DFT results

Formula	Space group	System	Functional	Remark	Result	measured
Fr2MoOCl5	I4mm	(100) surface, 10.9 Å film	BEEF-vdW	-	electron affinity 4.92 eV	-
Ti6CoCu	I4/mmm	(100) surface, 10.5 Å film	DFT (r2SCAN)	-	work function 3.92 eV	-
Cu2ZnSnSeTe3	Cm, #8	-	DFT (r2SCAN)	-	energy of formation -0.31 eV per atom	-
Ga7AlP7As	Cm	neutral P vacancy (site 5 of 7), 32-atom cell, from the pure elements	DFT (r2SCAN)	-	defect formation energy 3.61 eV	-
In6N2P3Sb	Pm, #6	phosphorus-site tellurium (site 2 of 3), 1 in 6	hybrid DFT (HSE06)	-	density of states within about 0.4 eV of the Fermi level 0.114 states/eV per atom	-
Sr2Pd6BSi	R-3m, #166	strontium-site barium, 1 in 8	DFT (r2SCAN)	-	substitution energy 0.34 eV	-
HfPd14Ag	P4/mmm, #123	neutral missing palladium atom (site 5 of 5), 32-atom cell, from the pure elements	MACE-MPA-0 (machine-learned potential)	-	defect formation energy 1.38 eV	-
HfGe5N8	R-3m, #166	neutral missing nitrogen atom (next to 4 Ge), 28-atom cell	r2SCAN+SOC	-	calculated gap between filled and empty levels 0.000 eV	-
Ba2GaSnAs	P21/m	-	HSE12	-	calculated smallest direct gap 0.776 eV; hole mass (harmonic mean over directions) 0.186 m_e	-
Ni3In2Se2	R-3m	-	HSE12s	-	density of states within about 0.4 eV of the Fermi level 0.268 states/eV per atom	-
MoCoPt14	P4/mmm, #123	neutral missing platinum atom (site 5 of 5), 32-atom cell	r2SCAN+rVV10	-	density of states within about 0.4 eV of the Fermi level 0.999 states/eV per atom; spin polarisation near the Fermi level -1.68 %; net spin moment of the cell 6.549 μB; largest spin moment on one atom 2.368 μB	-
Sc5BiSe4	Immm, #71	neutral missing scandium atom (site 2 of 3), 30-atom cell	DFT (r2SCAN)	-	mean outward shift of the defect site's first shell of neighbours -0.030 Å; largest shift of a host atom 0.160 Å	-
K2N2O5	P1, #1	oxygen-site selenium (site 2 of 5), 1 in 20	hybrid DFT (HSE06)	-	substitution energy 2.39 eV	-
LiAgGa2S4	I-4	-	PET-OMAD-S+D3(BJ) (machine-learned potential)	-	energy of formation -0.86 eV per atom	-
Ta4Nb	I4/m, #87	(001) face, 9.8 Å film	hybrid DFT (HSE06)	doubtful: it includes the strain energy of another functional's geometry	surface energy 2.55 J/m²	-
In8P5Sb3	P1, #1	-	DFT (r2SCAN)	-	lattice constant a 4.340 Å; lattice constant b 7.538 Å; lattice constant c 14.46 Å	-
TaPt2	I4/mmm, #139	-	OFR2	doubtful: it includes the strain energy of another functional's geometry	energy of formation -0.76 eV per atom	-
BaPt	P63/mmc	-	hybrid DFT (HSE06)	doubtful: it includes the strain energy of another functional's geometry	energy of formation -0.88 eV per atom	-
Sr2Pt5Ag5	Pmmm, #47	platinum-site gold (next to 5 Ag and 3 Pt), 1 in 10	r2SCAN+rVV10	doubtful: it includes the strain energy of another functional's geometry	substitution energy 0.04 eV	-
RhCo3	P63/mmc, #194	(0001) face, 6.1 Å film	DFT (PBEsol)	doubtful	net moment 1.48 μB per atom	-
Cu5P2	Ibam	(010) surface, 11.1 Å film	hybrid DFT (HSE06)	-	density of states within about 0.2 eV of the Fermi level 0.256 states/eV per atom	-
Cs2LiBi	Cmcm, #63	neutral missing bismuth atom, 32-atom cell	hybrid DFT (HSE06)	doubtful	calculated widest gap near the Fermi level 0.646 eV; net spin moment of the cell 1 μB	-
SnTiNb2S8	C2, #5	two-dimensional crystal, 1 layer	r2SCAN+D3(BJ)	-	height between the outermost atoms 2.901 Å; lattice constant a 6.096 Å; lattice constant b 7.129 Å	-
TiRuIrSn	I-4m2	Bi substituting for Sn, 1 in 8	DFT (r2SCAN)	-	lattice constant a 4.220 Å; lattice constant c 7.047 Å; mean distance from the doped site to its 12 nearest neighbours 2.862 Å; change in volume per atom 0.717 %	-
Fe2CoNi3	P-3m1, #164	-	DFT (PBEsol)	-	bulk modulus 213 GPa	-
LaYBi	I4/mmm	(100) surface, 8.9 Å film	DFT (PBEsol)	-	density of states within about 0.2 eV of the Fermi level 1.289 states/eV per atom	-
V2SnO6	P-31m	(11-20) surface, 7.3 Å film	DFT (r2SCAN)	-	electron affinity 5.43 eV	-
SrGa2Al6	P4/mmm	neutral Al vacancy (site 3 of 3), 36-atom cell	DFT-LDA	doubtful	density of states within about 0.4 eV of the Fermi level 0.408 states/eV per atom	-
C4N2H12Br	P21/c, #14	-	DFT (PBEsol)	-	volume 9.1 Å³ per atom	volume = 9.16 Å³/atom (100 K, diffraction)
Mg2Ir2Si	P4/mbm, #127	neutral missing magnesium atom, 40-atom cell, from the pure elements	DFT (r2SCAN)	-	defect formation energy 1.58 eV	-
In8N3As5	I-4m2, #119	arsenic-site tellurium (site 2 of 2), 1 in 10	DFT (r2SCAN)	-	substitution energy -0.06 eV	-
SrFeRhAs2	I-4m2, #119	neutral rhodium-on-iron antisite, 25-atom cell	hybrid DFT (HSE06)	-	density of states within about 0.4 eV of the Fermi level 0.304 states/eV per atom	-